formula  symmetry  case  method  remark  net spin moment [μ_B/atom]  expt.
MnCoSi  Pnma  -  DFT (PBEsol)  -  1.07  -
orthorhombic Ir2Co3Ni3  Pmn21  2 + 2 superlattice  DFT (PBEsol)  -  0.95  -
tetragonal CrFeNi8  P4/n  2 + 2 superlattice  DFT (r2SCAN)  -  1.11  -
hexagonal LaCmBr3Cl3  P-6  1 + 1 superlattice  DFT (PBEsol)  -  0.88  -
hexagonal Rh6FeIr  P-6m2  1 + 1 superlattice  WC  -  0.52  -
tetragonal Ta2RhAuCo2Cd2  P-4m2  1 + 1 superlattice  WC  -  0.08  -
tetragonal CrHfC2  I41/amd  -  DFT (LDA)  -  0.22  -
cubic CrIr3  Pm-3m  -  optPBE-vdW  -  0.30  -
Y2FeAu  P4/mmm  -  hybrid DFT (HSE06)  doubtful  0.54  -
cubic Cr2As  Fm-3m  -  MGGAC  not the ground state  2.15  -
Ti6CN2  P-31m  -  hybrid DFT (HSE06)  doubtful  0.21  -
cubic NdCd  Pm-3m  -  MVS  -  2.01  -
trigonal Ni2Cu  P-3m1  -  r2SCAN+SOC  -  0.41  -
orthorhombic Mn2Ir5Rh5  Pmmm  1 + 1 superlattice  BEEF-vdW  -  0.33  -
orthorhombic CaUSi4  Pmma  2 + 2 superlattice  DFT (PBEsol)  not the ground state  0.22  -
tetragonal MnCo3Al2Ga2  P4mm  2 + 2 superlattice  DFT (LDA)  -  0.21  -
orthorhombic CrWMn2O8  Amm2  1 + 1 superlattice  r2SCAN0  -  0.83  -
orthorhombic Eu2Zn4Si3Ge  Amm2  -  DFT (r2SCAN)  -  1.39  -
V2FeRu  Pmma  2 + 2 superlattice  DFT (r2SCAN)  -  0.34  -
tetragonal CoPd3  I4/mmm  -  AM05  -  0.73  CoPd3 (phase not stated): saturation moment per atom 0.85 μB (extrapolated to 0 K and infinite field, magnetic induction)
Fe2Co4AlGa  P4/nmm  2 + 2 superlattice  TASK  -  1.34  -
MoCoRhGa  P4/nmm  1 + 1 superlattice  DFT (r2SCAN)  -  0.28  -
orthorhombic Cr2Ru3Rh3Zn4  Pmmm  1 + 1 superlattice  DFT (r2SCAN)  -  0.37  -
Pd2Pt2CoNi  P4mm  1 + 1 superlattice  DFT (r2SCAN)  -  0.74  -
CrTi2HfC4  Cm  -  DFT (PBEsol)  -  0.11  -
rhombohedral Cu2CrSbTe4  R-3m  1 + 1 superlattice  SCAN  -  0.37  -
monoclinic FePtCo2Mn8  Pm  -  DFT (PBEsol)  doubtful  0.01  -
tetragonal Rb2MnBr4  I4/mmm  -  MGGAC  not the ground state  0.71  -
tetragonal YLuCr2O8  I-4m2  1 + 1 superlattice  DFT (PBEsol)  -  0.17  -
cubic CrFeGe2  Fm-3m  -  DFT (PBEsol)  -  0.45  -
USbTe  P4/nmm  -  DFT (PBEsol)  -  0.83  saturation moment per atom 0.64 μB (5 K, spontaneous moment from easy-axis magnetisation)
tetragonal HfTiCu3  P4mm  1 + 1 superlattice  DFT (r2SCAN)  -  0.06  -